Within rVV10, SnS (Pnma) (on the lattice of SnSe) is found to have a B_0 of 14 GPa. As measured, unstrained SnS (Pnma) has a bulk modulus of 38.68 GPa (polycrystal, 97% dense, ultrasonic speeds).
trigonal MnFe5Se6 (P-3m1, trigonal) (+2.4% biaxial strain in the (0001) plane, other dimensions held) was studied in LDA, where its mean NN distance equals 2.417 Å, its distance from selenium to the closest atom in its first coordination shell equals 2.390 Å and its largest Se–ligand distance in the first coordination shell equals 2.540 Å.
tetragonal Sr2TiRuO6 (I4/m, tetragonal) (+1% biaxial strain in the (100) plane) was studied in LDA (VWN), where its DOS within ~0.2 eV of E_F equals 0.577 states/eV per atom.
A 2D sheet of MoSSe was studied in HSE06 (remark: doubtful), where its EA equals 3.4 eV.
trigonal Co3Cu (P-3m1, trigonal) (-1.5% biaxial strain in the (11-20) plane) was studied in PBEsol, where its unit cell dimension a equals 2.444 Å, its lattice constant c equals 15.87 Å, its ρ_calc equals 9.595 g/cm3, its mean NN distance equals 2.403 Å, its distance from cobalt to the closest atom in its first coordination shell equals 2.383 Å and its largest Co–ligand distance in the first coordination shell equals 2.501 Å.
Within MACE-MPA-0 (machine-learned potential), MnPdPt2 (P4mm) is found to have a formation energy of -0.2 eV per atom.
CdHgZnTe3 (P3m1) was studied in Stillinger-Weber (force field), where its B_0 equals 46 GPa.
Within LDA, chalcopyrite LiInTe2 (I-42d) (remark: without LO-TO splitting) is found to have a highest phonon wavenumber at q = 0 (without LO–TO splitting) of 356 cm⁻¹.
Within PBEsol, tetragonal TlGaSeTe (P4mm, tetragonal) is found to have a computed bandgap energy of 0.0 eV.
Within RPBE+D3, monoclinic InGaAs2 (Pm, monoclinic) (remark: doubtful: it includes the strain energy of another functional's geometry) is found to have a formation energy of -0.3 eV per atom.
Within PBE, triclinic Zn4SnGeSi2N8 (P1, triclinic) is found to have a directionally averaged hole effective mass (harmonic mean) of 0.635 mₑ.
trigonal TiW2MoS8 (P3m1, trigonal) (-3% uniaxial strain along [11-20]) was studied in revTPSS (remark: doubtful: the average over energy may be far from the value at the Fermi level itself, and can even change the other way), where its DOS within ~0.4 eV of E_F equals 0.136 states/eV per atom.